Simulation summary

PtCoNiSi6 [Imm2] was studied in PBE, where its V/N equals 14.1 A^3/atom.
Within rigid-ion Morse (force field), TiSi2O6 [C2] (-1% biaxial strain in the (001) plane) is found to have a V/N of 14.1 A^3/atom.
PbSnSi6 [R3m] was studied in MACE-MPA-0 (machine-learned potential), where its V/N equals 24.3 A^3/atom.
Within MEAM (force field), CoFe7 [P2/m] (biaxial ε∥ = +0.8%, (100) plane) is found to have a V/N of 11.8 A^3/atom.
PdPtGeSi [Pm] (-2.4% uniaxial strain along [001]) was studied in MACE-MPA-0 (machine-learned potential), where its V/N equals 15.7 A^3/atom.
VTa3S10 [P4mm] was studied in SevenNet-0 (machine-learned potential), where its V/N equals 33.1 A^3/atom.
Within SCAN, gold [Fm-3m] is found to have a V/N of 17.4 A^3/atom. Experiment gives it a volume of 16.88 Å³/atom (293 K, diffraction).
SnSc2SrO6 [R32] (under an applied pressure of 12 GPa) was studied in PBE, where its V/N equals 12.2 A^3/atom.
GeSi2 [I-4m2] was studied in MACE-MPA-0 (machine-learned potential), where its V/N equals 21.3 A^3/atom.
VTa2C3 [Immm] (biaxial ε∥ = +2.4%, (001) plane) was studied in PBE, where its V/N equals 11.0 A^3/atom.
MoVN2 [P-6m2] (biaxial ε∥ = -1%, (0001) plane) was studied in MACE-MPA-0 (machine-learned potential), where its V/N equals 9.4 A^3/atom.
Ga2S2Te [I4/mmm] was studied in PET-MAD-S 1.6 (machine-learned potential), where its V/N equals 20.1 A^3/atom.